First-principles data

According to GGA-PBE, SnSi2C3 (Imm2) has a calculated band gap of 1.11 eV.

At the GGA-PBEsol level, Ge3TiO8 (P2/m) (on the lattice of Ge3HfO8) shows a calculated band gap of 0.97 eV.

At the HSE06@PBE level, ordered Ge0.5Si0.5O2 (Cmmm) (+2% biaxial strain in the (001) plane, other dimensions held) shows a calculated band gap of 4.57 eV.

According to GW (G₀W₀@PBE), Ge4SSe3 (Pm) has a calculated band gap of 1.05 eV. In the lab, GeS0.25Se0.75 (alloy, Pnma) shows a band gap of 1.27 eV (nanostructure, diffuse reflectance).

At the PBE0@PBE level, ordered LiCl0.75Br0.25 (C2/m) shows a calculated band gap of 7.61 eV.

At the HSE06 level, Cd2SeTe (P-3m1) shows a calculated band gap of 0.00 eV.

According to PBE+D2, Y4Ga3AlN8 (P-4) has a calculated band gap of 1.95 eV.

According to HSE06@PBE, Li2TaPO6 (P4/m) (at 2 GPa) has a calculated band gap of 3.71 eV.

According to HSE03, a two-dimensional structure of hafnium(IV) selenide has a calculated band gap of 1.15 eV.

At the HSE06 level, InAlAsSb (P3m1) shows a calculated band gap of 0.00 eV.

At the GGA-PBEsol level, a sheet of RuNiCl6 (-1% biaxial strain in its plane) shows a calculated band gap of 0.43 eV.

At the PBE+D3 level, zinc-blende carborundum (-1% biaxial strain in the (001) plane) shows a calculated band gap of 1.29 eV. In the lab, unstrained SiC (3C, F-43m) shows a band gap of 2.2 eV (bulk).